Computed values

Task: estimate the DFT (PBEsol) result for LiLuNiSn in F-43m, #216.
Answer: harmonic mean of the directional hole effective masses 0.284 mₑ, Voigt–Reuss–Hill shear modulus 70.64 GPa, VRH Young's modulus 171.9 GPa, C11 175.7 GPa and C12 63.79 GPa

Q: What does DFT-LDA give for Ru2PtAl3 in Cmmm, #65 (remark: doubtful: the average over energy may be far from the value at the Fermi level itself, and can even change the other way)?
A: The density of states N(E) averaged over approximately E_F ± 0.2 eV is 0.282 states/eV per atom.

Q: What does rev-vdW-DF2 give for vanadium(IV) telluride in R3m, #160?
A: The volume is 24.9 Å³ per atom.
Measurements on VTe2 (C2/m) find a volume of 24.47 Å³/atom (diffraction).

Task: estimate the MACE-MPA-0 (machine-learned potential) result for Ti5Co6Cu in Immm, #71 (+3% [001] uniaxial strain).
Answer: volume 12.9 Å³ per atom